Computed values

Ti2Ga (P-62m) | r²SCAN | volume: 16.4 Å³ per atom; vs expt.: Ti2Ga (P63/mmc): volume 16.15 Å³/atom (diffraction)
Hf2Nb2N3 (Imm2), constrained to the Hf2W2N3 lattice | PBEsol | density of states within about 0.2 eV of the Fermi level: 0.382 states/eV per atom
ordered Cd0.2Hg0.6Zn0.2S (R3m), pressure: 1.5 GPa | r2SCAN50 | calculated smallest direct gap: 3.386 eV
Ag2HgGeS2Te2 (C2), ε = -4.5% along [010], all other strain components zero | mTASK | calculated smallest direct gap: 0.913 eV